DFT results

Al3CuPd2La3 (P-62m) by OFR2 → theoretical band gap E_g 0.0 eV
SnHgCu2SSe3 (Cm), substitutional indium on the tin site, 1 in 4 by BEEF-vdW (remark: doubtful: it includes the strain energy of another functional's geometry) → substitutional energy -0.2 eV
Ag2HgGeSe4 (I-42m), (100) surface, 8.8 Å film by optPBE-vdW → theoretical E_g^dir 0.617 eV
Zr2BTe (P6_3/mmc), substitutional bromine on the tellurium site, 25% Br by HSE03 → near-Fermi-level density of states (DOS, window half-width ≈ 0.4 eV) 0.350 states/eV per atom
HfZrO (P3m1) by HSE06 hybrid DFT (remark: doubtful: it includes the strain energy of another functional's geometry) → ΔE_f -1.9 eV/atom
RuMnCaSi2 (I-4m2), substitutional aluminum on the silicon site, 1 in 10 by r2SCAN meta-GGA → near-Fermi-level density of states (DOS, window half-width ≈ 0.4 eV) 0.491 states/eV per atom, spin polarisation in the vicinity of the Fermi level -16.31 %, total spin magnetic moment of the cell 13.94 μ_B, largest local magnetic moment (spin contribution) 3.252 μ_B
Sc3Y5As8 (R-3m), neutral vacant arsenic site (next to 3 Sc and 3 Y), 32-atom cell, from the pure elements by GGA-PBEsol → energy of formation 3.2 eV
gamma AlTi, substitutional tin on the titanium site, 1 in 16 by r2SCAN meta-GGA → substitutional energy 1.1 eV
ordered HfGa0.5Al1.5 (R-3m), neutral aluminum-on-gallium antisite, 24-atom cell, from the pure elements by r²SCAN+SOC → energy of formation 0.0 eV
YLa4Mg5 (P4/mmm) by HSE06 hybrid DFT (remark: doubtful: it includes the strain energy of another functional's geometry) → ΔE_f -0.2 eV/atom
Al8P6AsSb (Amm2), neutral As-on-P antisite (site 3 of 3), 32-atom cell by DSH → theoretical largest E_g near the Fermi energy 1.706 eV, theoretical E_LUMO − E_HOMO 1.706 eV
PdIr2Y3 (Cmmm), neutral palladium-on-iridium antisite, 24-atom cell, from the pure elements by r²SCAN+SOC → energy of formation -0.2 eV
InCuPtMg (F-43m) by r²SCAN+SOC → near-Fermi-level density of states (DOS, window half-width ≈ 0.2 eV) 0.283 states/eV per atom, average v_F 11.29 10⁵ m/s
Pb4SnS3Se2 (Imm2) by GW (G0W0 from r²SCAN) → theoretical largest E_g near the Fermi energy 0.362 eV, theoretical E_LUMO − E_HOMO 0.362 eV
Co2AuSn4 (R-3m) by HSE06 hybrid DFT → near-Fermi-level density of states (DOS, window half-width ≈ 0.2 eV) 0.362 states/eV per atom
ordered Hf0.5Ti0.5Ni2 (F-43m), substitutional platinum on the nickel site, 1 in 16 by DFT-LDA → near-Fermi-level density of states (DOS, window half-width ≈ 0.4 eV) 1.111 states/eV per atom
Bi4Ca4RbKCs2 (I4mm) by TASK → conduction-band effective mass 0.78 mₑ
TaLiO2 (P6_3/mmc) by SevenNet-0 (machine-learned potential) → G_VRH 56.34 GPa, VRH-averaged elastic modulus E 151.5 GPa, elastic stiffness c11 273.2 GPa, elastic stiffness c12 171.5 GPa, elastic stiffness c13 76.28 GPa, elastic stiffness c33 280.4 GPa
GaZnMg6 (Fmmm), substitutional indium on the magnesium site (next to 2 Ga, 8 Mg and 2 Zn), 1 in 24 by HSE06 hybrid DFT → substitutional energy -0.1 eV
AgP2BiS6 (P-1), substitutional antimony on the bismuth site, 1 in 4 by r²SCAN+D3(BJ) → theoretical largest E_g near the Fermi energy 1.453 eV, theoretical E_LUMO − E_HOMO 1.453 eV [lab value: undoped AgP2BiS6 (P-1): band gap = 1.7 eV (powder, 295 K, diffuse reflectance)]
Cu6Ag (Immm), (010) slab, 3.5 Å film by r2SCAN meta-GGA → mean distance to the closest neighbouring atom 2.462 angstrom, film thickness t from the outermost nuclear positions 2.385 angstrom, minimum nearest-neighbour distance 2.425 angstrom
ordered WS0.5Se1.5 (P3m1), substitutional antimony on the tungsten site (site 4 of 4), 1 in 12 by rVV10 → substitutional energy 4.3 eV
CaScNi2Al4 (Amm2) by PET-OMat-S (machine-learned potential) (remark: without LO-TO splitting) → maximum zone-center phonon frequency (no LO-TO splitting) 354 cm-1
Ag6NbTa2 (R-3m) by GGA-PBEsol → polycrystalline longitudinal elastic wave velocity v_l 4.613 km s⁻¹, isotropic aggregate V_S 2.394 km s⁻¹, Debye temperature derived from elastic moduli 312.4 K